Calculated properties

Experiment gives PbS (Fm-3m) a volume of 25.98 Å³/atom (200 K, diffraction). AM05 gives galena (lead sulfide) (space group Fm-3m, #225) a volume per atom of 26.4 Å^3/atom.

PBEsol gives Sn2ZrAg2Sr (space group R3m, #160) ((0001) biaxial strain, ε = -1.6%) a DOS near E_F (about ±0.2 eV) of 0.206 states/eV per atom, a strain energy per atom of 5.292 meV atom⁻¹ and a direction-averaged in-plane stress σ_ip (positive for tension) of -2.147 GPa.